Calculated properties

HfWTi2C4 (R3m), keeping the TaWTi2C4 lattice by HSE -> theoretical band gap 0.0 eV
MnCdTe2 (P-4m2) by B1WC -> theoretical band gap 1.5 eV [measured: MnCdTe2 (alloy, F-43m): band gap 2.1 eV (293 K, optical absorption edge)]
CaY2P (R-3m) by LDA -> theoretical band gap 0.0 eV
AlPOTe3 (P1) by DD-r2SCANH -> theoretical band gap 1.6 eV